Simulation summary

Compound, Symmetry, Case, Theory, Result, measured
WRu2Al, Fm-3m, -, PBEsol, volume 14 Å³/atom, -
ordered Ba0.5Sr0.5, "P4/mmm, no. 123", -, PBEsol, volume 56 Å³/atom, -
ZnSe, -, -, TPSS, theoretical smallest direct gap 1.497 eV, band gap 2.7 eV (bulk)
hcp Mg, "P6_3/mmc, no. 194", +1.5% (0001) biaxial strain, PET-OMAD-S (machine-learned potential), volume 23 Å³/atom, unstrained Mg (P63/mmc): volume 23.79 Å³/atom (diffraction)